Calculated properties

With r2SCAN, we obtain for Pr2Ni2Cd (No. 127) (remark: 4f moments left out) a net magnetic moment μ of 0.00 μ_B/atom.
Calculations on CaCdO2 (R-3m) with r2SCAN yield a computed minimum vertical gap between the valence and conduction bands of 2.99 eV. When Cd0.5Ca0.5O (alloy, Fm-3m) is measured, the optical gap is 2.83 eV.
Calculations on FeBe5 (F-43m) with r2SCAN yield a net magnetic moment μ of 0.00 μ_B/atom.
Calculations on PbHg2O4 (No. 55) with r2SCAN yield an E_f of -0.59 eV per atom.
With r²SCAN+rVV10, we obtain for B19 MgCd an a-axis plasma frequency of 6.64 eV, a Drude plasma frequency for E ∥ b of 7.35 eV, a c-axis plasma frequency of 6.10 eV and a largest principal value of the plasma frequency tensor of 7.35 eV.
With r2SCAN, we obtain for Ba3Ga3TaSi2O14 (P321) a κ_lat along the a axis at room temperature from the phonon Boltzmann equation in r2SCAN of 2.42 W m-1 K-1, a lattice thermal conductivity along the b axis at room temperature (BTE, r2SCAN) of 2.42 W m-1 K-1, a lattice thermal conductivity along the c axis at room temperature (BTE, r2SCAN) of 3.72 W m-1 K-1, a phonon mean free path at 50% cumulative lattice thermal conductivity at room temperature (BTE, r2SCAN) of 46.4 nm, an isotope-pure κph at room temperature, averaged over directions (BTE, r2SCAN) of 2.87 W m-1 K-1 and a four-phonon contribution to the total scattering rate of heat-carrying phonons at room temperature (BTE, r2SCAN) of 9.5 %.
Calculations on HfTa3Si2 (No. 42) with r2SCAN yield a ξ_clean (r²SCAN) of 724 nm, a London penetration depth λL in the clean limit of 61 nm, a λ⟨ω²⟩ (r2SCAN) of 172 meV² and an α²F-weighted log-average phonon energy from r2SCAN of 15.9 meV.
With r2SCAN, we obtain for La4HfN5 (No. 12) a lowest principal plasma energy of 3.24 eV, a ratio of the second-largest to the largest principal plasma energy of 0.96, a fraction of incident solar radiation absorbed by a flat surface of 67 %, a T_vis (daylight, 10 nm thick film) of 67 %, a −ε1/ε2 at 633 nm of 0.00 and a reflectivity R(λ = 633 nm) of 21 %.
Calculations on Y3Se2S2 (No. 12) with r2SCAN yield a line resistivity at 8 nm linewidth and 300 K (square cross-section, r2SCAN with any spin-orbit coupling correction) of 47.4 μΩ-cm, a Drude relaxation time at room temperature (r2SCAN, with any spin-orbit correction) of 13.2 fs, a Ziman resistivity ρe-ph at T = 77 K (r²SCAN plus SOC correction, if any) of 5.83 μΩ-cm, an unscreened plasma frequency (r2SCAN, spin-orbit corrected where applicable) of 3.11 eV, a temperature coefficient of the phonon-limited resistivity at room temperature (r2SCAN, with any spin-orbit correction) of 0.366 % per K and a ratio of the resistivity along the least conductive direction to that along the most conductive of 2.07.
With r²SCAN+rVV10, we obtain for the (100) surface of LiInS2 (Pna21) an E_surf of 0.68 J m-2.
Calculations on In3S4 (No. 12) with r2SCAN yield an electrical resistivity due to phonon scattering at room temperature in the direction of highest conductivity, calculated with r²SCAN of 49.36 μΩ-cm, a resistivity ratio of the least conductive to the most conductive direction at the r2SCAN level of 7.50, a phonon contribution to the resistivity at 77 K (Ziman formula, r2SCAN meta-GGA) of 13.07 μΩ-cm, a temperature coefficient of the phonon-limited resistivity at room temperature in r2SCAN of 0.359 % per K, a Drude momentum relaxation time at room temperature calculated with r²SCAN of 5.6 fs and a r2SCAN plasma frequency of 3.35 eV.
Calculations on olivine-type Ca2SiSe4 with Boltzmann equation in r²SCAN+rVV10 yield an off-diagonal share of the lattice thermal conductivity at room temperature from r2SCAN Boltzmann transport of 8.80 %, a κph anisotropy ratio (max/min, 300 K, r2SCAN-BTE) of 2.03, a worst-direction phonon thermal conductivity kph at room temperature (Boltzmann transport, r2SCAN) of 1.55 W m-1 K-1, a mean relative spectral width of the phonon modes at room temperature from Boltzmann transport theory at the r²SCAN level of 1.66 % and a direction-averaged lattice contribution to the thermal conductivity at room temperature from Boltzmann transport theory at the r2SCAN level of 2.36 W m-1 K-1.